Benchmark for CsMnI3 (P63/mmc)

Lattice constant a. Calculations give 8.376 Å with DFT-PBE and 8.283 Å with DFT-r2SCAN. Measurements give 8.18 Å (single crystal, X-ray diffraction) and 8.19 Å (diffraction).

Lattice constant c. Calculations give 6.964 Å with DFT-PBE and 6.946 Å with DFT-r2SCAN. In the lab it is 6.958 Å (diffraction) and 6.95 Å (single crystal, X-ray diffraction).

Volume. Calculations give 39.61 Å³/atom with r2SCAN+U+rVV10, 41.7 Å³/atom with r2SCAN+U, 36.44 Å³/atom with DFT-PBEsol, 43.38 Å³/atom with PW91+U, 42.28 Å³/atom with DFT-PBE, 42.83 Å³/atom with MACE-MPA-0 (machine-learned potential), 41.27 Å³/atom with DFT-r2SCAN, 41.8 Å³/atom with SevenNet-l3i5 (machine-learned potential), 39.1 Å³/atom with r2SCAN+rVV10, 42.42 Å³/atom with CHGNet 0.3.0 (machine-learned potential), 42.83 Å³/atom with PET-OMat-S (machine-learned potential) and 34.24 Å³/atom with DFT (LDA). Measurements give 40.42 Å³/atom (diffraction).

Curie-Weiss temperature. Calculations give -97 K with r2SCAN+U+rVV10. Measurements give -165 K (Curie-Weiss fit above 195 K, magnetic susceptibility).